Simulation summary

AM05 predicts that Ag2CuIn2 [I4mm] has a volume of 18.3 Å3/atom.
PBEsol gives BaH5RhSr [Imm2] (uniaxial strain ε = -1.2% along [100]) a volume of 14.5 Å3/atom.
PBEsol predicts that Ag4F2Se [P2/m] has a volume of 18.0 Å3/atom.
r2SCAN gives rock-salt HgO [Fm-3m] a volume of 14.5 Å3/atom. Experimentally, HgO (Imm2) has a volume of 16.13 Å³/atom (diffraction).
PBEsol gives HfNaNbO6Pb [F-43m] a volume of 13.2 Å3/atom.
PBEsol predicts that Ni3Co4Ga [P4/mmm] has a volume of 10.7 Å3/atom.
WC predicts that AsB2Sb [Cm] (uniaxial strain ε = +2% along [100]) has a volume of 16.2 Å3/atom.
PET-MAD-S 1.6 (machine-learned potential) gives Ag2LiPt5 [I4/mmm] (+1.5% isotropic strain within the (001) plane) a volume of 15.5 Å3/atom.